PET-MAD-S 1.6 (machine-learned potential) run on hexagonal AlNbTiN (space group P-6m2, #187) finished: mean atomic volume = 14 Å^3/atom
DFT (LDA) run on rhombohedral SnGe3S2Se2 (space group R3m, #160), external pressure of 6 GPa finished: mean atomic volume = 19 Å^3/atom
DFT (r2SCAN) run on tetragonal Rb2NaTeF (space group P4/mmm, #123) finished: mean atomic volume = 30 Å^3/atom
DFT-PBEsol run on tetragonal ZnSr2Ba (space group I4/mmm, #139) finished: mean atomic volume = 41 Å^3/atom
hybrid DFT (HSE06) run on trigonal Cu2Be2Ca3As4 (space group P-3m1, #164) finished: mean atomic volume = 19 Å^3/atom
hybrid DFT (HSE06) run on tetragonal RhLaAs (space group I41md, #109), -0.75% isotropic strain within the (001) plane finished: mean atomic volume = 22 Å^3/atom; vs experiment: unstrained RhLaAs (I41md): volume = 21.84 Å³/atom (diffraction)
r2SCAN+D3(BJ) run on trigonal Bi2In2Se5 (space group P-3m1, #164) finished: mean atomic volume = 27 Å^3/atom
DFT-PBEsol run on monoclinic GaCuSeS (space group Cc, #9) finished: mean atomic volume = 20 Å^3/atom
hybrid DFT (HSE06) run on orthorhombic Au3AsS4 (space group Pmn21, #31) (remark: doubtful: it relaxed to a cell whose proportions differ from the given one's by over 8%) finished: mean atomic volume = 29 Å^3/atom
r2SCAN+SOC run on orthorhombic LiAgTe (space group Pnma, #62) finished: mean atomic volume = 24 Å^3/atom
PET-OMAD-S (machine-learned potential) run on trigonal BeCaSbH (space group P3m1, #156) finished: mean atomic volume = 17 Å^3/atom
hybrid DFT (HSE06) run on triclinic In2TlRbSe2 (space group P-1, #2) finished: mean atomic volume = 32 Å^3/atom
DFT-PBEsol run on trigonal K3HCl2 (space group P-3m1, #164), -1.5% uniaxial deformation along [11-20] finished: mean atomic volume = 28 Å^3/atom
hybrid DFT (HSE06) run on wurtzite MnTe (remark: not the ground state) finished: mean atomic volume = 33 Å^3/atom; vs experiment: MnTe (P63/mmc): volume = 25.25 Å³/atom (diffraction)
DFT (r2SCAN) run on trigonal In2Au2Sb (space group P-3m1, #164) finished: mean atomic volume = 24 Å^3/atom
optB88-vdW run on monoclinic SnCaK2O4 (space group P2/m, #10) finished: mean atomic volume = 15 Å^3/atom